Computed values

[HSE] rock-salt CaO: calculated band gap E_g = 5.31 eV; vs experiment: band gap = 7.0 eV
[HSE] NiCu16ZnGe6 [Pm]: calculated band gap E_g = 0.00 eV
[r2SCANh] Ag23CdCAs7S32 [P1]: calculated band gap E_g = 1.53 eV
[HSE] WMoO6 [R3m]: calculated band gap E_g = 3.46 eV